| Crystal | Space group | Case | experimental value | Method | Remark | Result |
|---|---|---|---|---|---|---|
| monoclinic CuMg2AlTe4 (110) surface | Pc, monoclinic | - | - | r2SCAN+rVV10 | - | surface energy 0.43 J/m2 |
| orthorhombic Y2PtTe2 | Pnma, orthorhombic | - | - | r2SCAN+rVV10 | - | bulk modulus 67 GPa |
| tetragonal Na3W10Si16 (001) surface | I4/mmm, tetragonal | - | - | r2SCAN+rVV10 | - | surface energy 0.33 J/m2 |
| orthorhombic CdSc4Hf(AsO4)6 | Imm2, orthorhombic | V_O⁰, O-rich | - | r²SCAN | - | formation energy 2.08 eV |
| hexagonal ScPtP (11-21) surface | P-62m, hexagonal | - | - | r²SCAN | - | surface energy 1.14 J/m2 |
| tetragonal HfOs2Al2 | I4/mmm, tetragonal | - | - | r²SCAN | - | net magnetic moment 0.00 μB/atom |
| wurtzite BAs | P63mc | Be on B's site | - | a hydrogen-like model (on r2SCAN's band mass) | a hydrogen-like estimate | defect's acceptor level, above the valence-band top 0.06 eV; defect's deepest level, from the nearer band edge 0.06 eV |
| tetragonal TlAcW2O8 | I-4, tetragonal | - | - | HSE06 | - | calculated least direct gap 4.48 eV; calculated band gap with spin-orbit coupling 4.43 eV |
| BAsO3 | P-3 | (10-10) surface | - | r2SCAN+rVV10 | - | ionization energy 6.86 eV |
| triclinic ordered CsTaSiTe0.125S4.875 | P1, triclinic | - | - | HSEsol | - | calculated band gap 1.64 eV |
| orthorhombic Ni2Ge (101) surface | - | no spin | - | r²SCAN | - | work function 4.84 eV |
| MgZn7Sc4Ti8Ta4O40 | P2 | - | - | r²SCAN | - | bulk modulus 175 GPa |
| trigonal Nb2CSe2 | P-3c1, trigonal | - | - | r2SCAN+rVV10 | - | barrier to sliding 0.19 meV/Å²; barrier to sliding, at the harder gap if there are two 0.19 meV/Å² |
| cubic ordered RhCd0.125Zn0.875Sb | Fm-3m, cubic | - | - | r2SCAN+rVV10 | - | volume 18.7 Å³/atom |
| alpha-Ga2O3 | - | - | smallest direct gap = 5.3 eV (α (corundum)) | evGW0 from r2SCAN | - | least direct gap by evGW0 5.74 eV |
| Hf2N2Po | Immm | - | - | r2SCANh | - | calculated least direct gap 1.16 eV; calculated band gap with spin-orbit coupling 0.90 eV; density 10.01 g/cm³; energy above competing phases 8 meV/atom |
| orthorhombic KSrPO4 | Pnma, orthorhombic | - | bulk modulus = 60 GPa (orthorhombic, high-pressure powder XRD) | r²SCAN | - | bulk modulus 69 GPa |
| Ni3V2O8 | R-3m | - | Ni3V2O8 (Kagome staircase, commensurate antiferromagnetic state, Cmce): band gap = 2.35 eV (single crystal, 1.6 K, optical absorption) | HSE06 | - | calculated band gap 4.17 eV |
| monoclinic Ga2S3 | P21, monoclinic | - | - | r2SCAN+rVV10 | - | net magnetic moment 0.00 μB/atom |
| rhombohedral Ag24BeSi7O32 | R3, rhombohedral | - | - | r²SCAN | - | density 6.65 g/cm³; energy above competing phases 51 meV/atom; cohesive energy 4.20 eV/atom; states at Fermi level 0.38 per eV per atom |
| tetragonal ZrTaRu2 (111) surface | P4/mmm, tetragonal | - | - | r²SCAN | - | work function 4.23 eV |
| Mg2Ni3Pt | Cmcm | (101) surface | - | r²SCAN | - | surface energy 1.70 J/m2 |
| cubic Gd2O3 | Ia-3, cubic | - | band gap = 5.3 eV (approximate) | HSE06 | - | calculated band gap 5.15 eV |
| hexagonal Ti3N (0001) surface | P63/mmc, hexagonal | - | - | r²SCAN | - | surface energy 2.28 J/m2 |